DFT results

DFT (r2SCAN) run on NpAl4 (Imma) (remark: not the ground state) finished: mean atomic volume = 18.9 Å³/atom
BEEF-vdW run on (110) Y5ScAl4 surface (P4/mmm), t_film = 10.1 Å (remark: doubtful: it includes the strain energy of another functional's geometry) finished: surface energy σ = 1.19 J m⁻²
DFT (PBEsol) run on Yb2MnS4 (I41/amd), P substituting for S, 1 in 16 finished: unit-cell parameter a = 7.612 Å, c-axis lattice parameter = 10.78 Å, average distance from the dopant site to its nearest neighbor = 2.276 Å, ΔV_atom/V_atom = -0.325 %
DFT (PBEsol) run on RbYTl2Cl6 (R3), neutral interstitial yttrium (Y_i), 30-atom supercell finished: net spin magnetic moment per cell = 1 μ_B, maximum local spin moment = 0.178 μ_B
DFT (r2SCAN) run on HfPtPd2, (100) film, ~10 Å slab cut parallel to {110} of the tetragonal parent structure, with Cu occupying the outermost Pd sites finished: WF = 4.23 eV
DFT (r2SCAN) run on Ba2TiTaO6 (Fm-3m) (remark: doubtful) finished: near-Fermi-level density of states (DOS, window half-width ≈ 0.4 eV) = 0.232 states/eV per atom
hybrid DFT (HSE06) run on Ba3CaAu2O4Cl2 (Pm) finished: D_calc = 5.592 g/cm^3, average nearest-neighbor distance ⟨d_NN⟩ = 2.351 Å, unit-cell parameter a = 7.231 Å, lattice parameter b = 4.153 Å, c-axis lattice parameter = 9.982 Å, β angle of the conventional unit cell = 103.7 degrees
hybrid DFT (HSE06) run on ZrNi4Ga (F-43m), neutral zirconium vacancy (V_Zr), 24-atom supercell finished: near-Fermi-level density of states (DOS, window half-width ≈ 0.4 eV) = 0.523 states/eV per atom
GFN1-xTB (tight binding) run on W3Se3S2Te (Cm) (remark: doubtful: it relaxed to a cell whose proportions differ from the given one's by over 8%) finished: m_h* (harmonic average over directions) = 0.541 m_0, max. Γ phonon freq. (computed cell) = 404.6 cm⁻¹, ΔH_mix relative to W3S5Te (Cm) and W3Se5Te (Cm) = -17.40 meV atom⁻¹
HSE12s run on wurtzite-stannite Ag2ZnSiS4 finished: calculated energy band gap = 2.67 eV [experimental value: Ag2ZnSiS4 (Pc): optical gap 3.28 eV (at an unstated temperature, by diffuse reflectance spectroscopy)]
DFT (PBEsol) run on Cd2GeSe4 (I-42m) finished: conduction-band effective mass = 0.15 m_0
hybrid DFT (HSE06) run on MgZn3SSe3 (Cm), copper dopant on a magnesium site (Cu_Mg), 1 of 4 replaced (remark: doubtful: a missing or small moment may come from starting with too little spin, or none) finished: calculated max. energy gap near E_F = 2.490 eV, calculated highest occupied to lowest unoccupied eigenvalue gap = 0.000 eV, net spin magnetic moment per cell = 0.000 μ_B, maximum local spin moment = 0.000 μ_B